formula	symmetry	case	method	remark	computed minimum direct band gap [eV]	measured
gamma-SnF2	P41212	(001) surface, 8.2 Å film	hybrid DFT (HSE06)	-	5.259	-
chalcopyrite ZnSiP2	I-42d	(110) surface, 5.7 Å film	HSE06@PBE	-	0.931	bulk ZnSiP2 (chalcopyrite, I-42d): smallest direct gap = 2.98 eV (A transition, pseudodirect material)
(11-20) InAlPAs surface	R3m	4.1 Å film	hybrid DFT (HSE06)	-	2.735	-
(11-20) MgSiN2 surface	R3m	7.7 Å film	HSE06@PBE	-	2.790	MgSiN2 (Pna21): smallest direct gap = 6.35 eV (film, optical transmittance)
(001) HfOS surface	P213	11.3 Å film	PBE0@PBE	-	4.088	-
(010) Cd2HgSTe2 surface	Imm2	4.5 Å film	r²SCAN+rVV10	-	1.357	-
(10-10) CdZn2Se3 surface	P63mc	7.1 Å film	HSE06@PBE	-	2.406	-
(11-20) ordered Ga0.5Al0.5N surface	R3m	6.3 Å film	hybrid DFT (HSE06)	-	3.360	-
(110) YScN2 surface	P4/mmm	7.0 Å film	DFT (PBEsol)	doubtful: the gap is so narrow that the bands may be crossed or inverted	0.049	-
(001) BiS2 surface	C2/m	22.0 Å film	DFT (r2SCAN)	-	1.658	-
ordered AlSe0.5S0.5	P-3m1	atomically thin sheet, 2 layers	PBEsol+D3	-	2.452	-
(110) HfMoN2O2 surface	C2/m	11.2 Å film	DFT (PBEsol)	doubtful: the cells may differ in a second way, such as a distortion that only some of them made, so their differences needn't come from the stated change	1.586	-
ordered Ga0.8Al0.2P	Imm2	-	HSE06@PBE	-	2.387	-
(11-20) CdMgSSe surface	R3m	4.2 Å film	DFT (PBEsol)	-	2.626	-
(100) Sr4Bi2O surface	I4/mmm	10.1 Å film	DFT (PBEsol)	-	0.393	-
SnGeSeTe	R3m	(11-20) surface, 6.3 Å film	HSE06@PBE	-	0.948	-